Calculations on a (20-21) slab of Cu2MgSn (P6_3/mmc) with r2SCAN meta-GGA yield a surface energy σ of 0.85 J/m2. Calculations on Cu2O11Ta4 (C222_1) with r2SCAN+U yield a compression modulus of 187 GPa. Calculations on MgHf2TiN4 (R-3m) with r2SCAN meta-GGA yield a cell volume per atom of 10.9 A^3/atom. Calculations on Cu2MnS2 (C2) (temperature: 300) with Boltzmann equation in r2SCAN yield a mean relative phonon linewidth at 300 K (r2SCAN) of 5.6 % and a wave-like tunneling fraction of the lattice thermal conductivity at 300 K calculated with r2SCAN of 19 %. With r2SCAN meta-GGA, we obtain for ScAlO3 (P63/mmc) a conduction-band density of states effective mass of 3.48 m_0, a hole DOS mass of 1.87 m_0, a minimum energy separation to the next conduction band for states near the CBM of 0.16 eV, a minimum directional electron effective mass of 1.42 m_0, an effective electron mass m_n* in the direction of largest mass of 1.59 m_0 and an energy of the lowest opposite-spin conduction state above the conduction band minimum of 0.00 eV. With r2SCAN+rVV10, we obtain for La4Mg2P3S2 (P-3m1) an elastic shear modulus of 48 GPa and a Young modulus of 119 GPa. With r2SCAN+U, we obtain for CaNi4O8 (P2_1/m) a max. atomic moment of 1.62 μ_B, a spontaneous magnetization of 0.00 T and an energy of the lowest non-ferromagnetic order relative to the ferromagnetic state of -10.6 meV per magnetic atom. Calculations on the (11-20) surface of MnSe (P63mc) with r2SCAN meta-GGA yield a surface energy σ of 0.47 J/m2. Calculations on a (111) slab of K2NiO3 (Cmcm) (no spin) with r2SCAN+U yield a surface energy σ of 0.66 J/m2. Calculations on a (11-20) slab of Ag2Al7 (P-31m) with r2SCAN meta-GGA yield a surface energy σ of 0.94 J/m2. With r2SCAN meta-GGA, we obtain for As2MgZn2 (P4_2/nmc) a cell volume per atom of 21.3 A^3/atom. With perturbation theory (r2SCAN), we obtain for Ge2LiSbTe4 (R3m) (temperature: 600, bands: hse06, carriers: holes, doping: 19) an ε_∞ (AMSET input) of 27.9. Calculations on F2Hg (P4_2/mnm) with r2SCAN meta-GGA yield a cell volume per atom of 16.7 A^3/atom. In the lab, F2Hg (Fm-3m) shows a volume of 14.17 Å³/atom (diffraction). Calculations on Mg3Mn2O18Pt4Sr3 (C2/m) (temperature: 300) with Boltzmann equation in r2SCAN (remark: without scattering by spins) yield a mean κ_lat at T = 300 K obtained by solving the phonon Boltzmann equation with r2SCAN force constants of 8.91 W/m-K, a lattice thermal conductivity along the least conductive direction at 300 K (r2SCAN) of 2.59 W/m-K and a lattice thermal conductivity anisotropy κ_max/κ_min at 300 K (r2SCAN) of 4.7. With r2SCAN meta-GGA, we obtain for Al3Mg (R-3m) an elastic shear modulus of 37 GPa and a Young modulus of 96 GPa. Calculations on CuNa2O4Ti (P-1) with r2SCAN, with HSE06's ε∞ yield a highest Γ-point phonon frequency including LO–TO splitting of 752 cm^-1 and a birefringence in the static limit of 3.61. With DFT (PBEsol), we obtain for La8Mg2P3S6 (R-3m) (wavelength: 555, thickness: 200) a reflectance contrast between polarisations at 555 nm of 1 points. Calculations on a (331) slab of Co3Mn (Fm-3m) with r2SCAN meta-GGA yield a WF of 4.45 eV. Calculations on W3TeSe4S (Cm) with r2SCAN+rVV10 yield a magnetic moment per atom of 0.00 μ_B/atom. Calculations on CoWZr (Imma) with r2SCAN meta-GGA yield an elastic shear modulus of 63 GPa and a Young modulus of 170 GPa. With HSE06 hybrid DFT, we obtain for S14Te12W7 (P3) a calculated direct band gap of 1.19 eV. Calculations on MgZnO2 (R-3m) with r2SCAN meta-GGA yield a ρ of 5.32 g/cm3, an energy relative to the most stable decomposition products of 50 meV per atom and an atomisation energy per atom of 4.47 eV per atom. Calculations on Mg2C3 (Pnnm) with r2SCAN+rVV10 yield a cell volume per atom of 12.4 A^3/atom. Calculations on AlBa4NbO8 (Cmmm) with r2SCAN meta-GGA yield a cell volume per atom of 15.3 A^3/atom.